Simulation summary

1. ScSbS2 (C2/c): vdW-DF-C09 D(E) averaged from about 0.4 eV below to about 0.4 eV above E$_F$ 0.171 states/eV per atom
2. Ag$_8$As (100) surface (I4/mmm), film thickness 13.0 Å: DFT-LDA (remark: doubtful: it includes the strain energy of another functional's geometry) surface formation energy 1.44 J m-2
3. InGa$_2$Sn (100) surface (P4/nmm), film thickness 7.4 Å: DFT-LDA (remark: doubtful) D(E) averaged from about 0.2 eV below to about 0.2 eV above E$_F$ 0.336 states/eV per atom
4. TaNb$_2$W$_5$ (I4/mmm), V$_\text{W}^{0}$ defect (next to 4 Nb, 2 Ta and 2 W), 32-atom supercell: MS0 D(E) averaged from about 0.4 eV below to about 0.4 eV above E$_F$ 0.616 states/eV per atom
5. NaAg$_3$HfS$_4$ (P$\bar{4}$3m): DFT (r2SCAN) cell parameter a 6.107 Å
6. TlSbO$_4$ (100) surface (Cmmm), film thickness 3.4 Å: TM (remark: doubtful: it includes the strain energy of another functional's geometry) surface formation energy 2.08 J m-2
7. Sn4S3Se4Te (Pm), neutral S vacancy (site 3 of 3), 24-atom cell: HSE06+D3(BJ) theoretical width of the largest electronic gap close to E$_F$ 0.383 eV, theoretical energy gap between occupied and unoccupied states 0.383 eV
8. HfGaAl (100) surface (P4/nmm), film thickness 9.6 Å: DFT-LDA D(E) averaged from about 0.2 eV below to about 0.2 eV above E$_F$ 0.602 states/eV per atom
9. CdHgS$_2$ (I$\bar{4}$2d), V$_\text{S}^{0}$ defect, 32-atom supercell: evGW0@PBEsol theoretical width of the largest electronic gap close to E$_F$ 1.478 eV, theoretical energy gap between occupied and unoccupied states 1.478 eV
10. In$_7$AsSb$_6$ (Cm), Pb$_\text{In}$ defect (site 7 of 7), 1 in every 21 substituted: DFT (r2SCAN) substitutional energy 1.13 eV
11. Al$_3$B$_5$N$_5$P$_3$ (Cm), B$_\text{i}^{0}$ defect, 32-atom supercell: r2SCAN+D3(BJ) maximum local spin moment 0.188 μB
12. IrAsTe (P2$_1$/c), Ir$_\text{i}^{0}$ defect, vs. pure elements, 24 atoms/cell: DFT (PBEsol) formation enthalpy 3.19 eV
13. LiLuS$_2$ (001) surface (I4$_1$/amd), film thickness 8.1 Å: HISS+SOC E$_{vac}$ − E$_{CBM}$ 2.67 eV
14. Y$_4$PtZn$_2$Al (11$\bar{2}$0) surface (R$\bar{3}$m), film thickness 9.9 Å: DFT (PBEsol) D(E) averaged from about 0.2 eV below to about 0.2 eV above E$_F$ 0.737 states/eV per atom
15. Sr$_3$LaTa$_2$Fe$_2$O$_{12}$ (P1), F$_\text{O}$ defect (site 3 of 12), 4.17% F substitution: DFT (PBEsol) (remark: doubtful: two programs disagree under PBEsol) D(E) averaged from about 0.4 eV below to about 0.4 eV above E$_F$ 0.302 states/eV per atom, spin polarisation of the electronic states near the Fermi level -99.76 %, total magnetization of the cell 17 μB, maximum local spin moment 3.614 μB
16. Ca4Zn2N2BiSb (I4/mmm): TM D(E) averaged from about 0.4 eV below to about 0.4 eV above E$_F$ 0.123 states/eV per atom, energy relative to the composition-weighted average of Ca$_2$ZnNSb and Ca$_2$ZnNBi in their P4/mmm forms 0.793 meV per atom
17. Mn$_8$Fe$_3$NiAs$_4$ (P$\bar{4}$3m): DFT (r2SCAN) (remark: doubtful) net magnetic moment μ 0.87 μ_B/atom
18. YScSn (P4/nmm), Sn$_\text{Sc}^{0}$ defect, vs. pure elements, 24 atoms/cell: PET-OMat-S (machine-learned potential) formation enthalpy -0.08 eV
19. SnGe$_7$Si$_4$ (Pm), V$_\text{Ge}^{0}$ defect (site 2 of 7), vs. pure elements, 24 atoms/cell: DFT-LDA (remark: doubtful: it includes the strain energy of another functional's geometry) formation enthalpy 2.38 eV
20. Co4PtNi (Pmm2), (110) surface, 8.2 Å film: DFT (PBEsol) theoretical band gap 0.00 eV
21. TiNb$_3$Ni$_4$ (I4mm): PET-OMat-S (machine-learned potential) S-wave velocity of the polycrystalline material 2.657 km s⁻¹, Debye temperature (elastic) 365.6 K
22. SrAg$_2$Zn (11$\bar{2}$0) surface (R3m), film thickness 6.8 Å: SevenNet-l3i5 (machine-learned potential) (remark: doubtful: the cells may differ in a second way, such as a distortion that only some of them made, so their differences needn't come from the stated change) surface formation energy 0.53 J m-2
23. Hf$_3$Zr$_2$N$_5$ (Cm), V$_\text{Zr}^{0}$ defect (site 1 of 2), vs. pure elements, 30 atoms/cell: DFT (PBEsol) formation enthalpy 3.46 eV
24. Rh8Ni (I4/mmm), (001) surface, 5.6 Å film: HISS (remark: doubtful: it includes the strain energy of another functional's geometry) surface formation energy 2.59 J m-2
25. InGa$_3$Se$_2$S$_2$ (P$\bar{3}$m1), Ge$_\text{Ga}$ defect (next to 1 Ga and 3 Se), 1 in every 18 substituted: r2SCANh (remark: doubtful) theoretical width of the largest electronic gap close to E$_F$ 0.949 eV, total magnetization of the cell 1 μB
26. CsHgTlCl6 (P312): DFT (PBEsol) theoretical width of the largest electronic gap close to E$_F$ 2.106 eV, theoretical energy gap between occupied and unoccupied states 2.106 eV
27. Hf$_5$MnRh$_4$ (P4/mmm): MACE-MPA-0 (machine-learned potential) (remark: without LO-TO splitting) ω$_{max}$(Γ) 203 1/cm
28. Ti5NiGa4 (P4/mmm): r2SCAN+rVV10 formation energy from the elements -0.51 eV/atom
29. HfGeSe (100) surface (P4/nmm), film thickness 7.4 Å: r2SCAN+D3(BJ)-ATM (remark: doubtful: it includes the strain energy of another functional's geometry) surface formation energy 1.43 J m-2
30. K2 O6 Ru1 Sc1 (Fm3̄m, #225), neutral antisite scandium on the ruthenium sublattice, 40-atom host supercell: DFT (r2SCAN) D(E) averaged from about 0.4 eV below to about 0.4 eV above E$_F$ 0.507 states/eV per atom
31. CaCoNiGe$_2$ (I$\bar{4}$m2), Ir$_\text{Co}$ defect, 1 in every 5 substituted: DFT (PBEsol) substitutional energy -0.38 eV
32. SrY2O4 (Cmcm): hybrid DFT (HSE06) theoretical width of the largest electronic gap close to E$_F$ 4.733 eV, theoretical energy gap between occupied and unoccupied states 4.733 eV [measured: SrY2O4 (Pnma): band gap 6.1 eV (vacuum-ultraviolet reflectance)]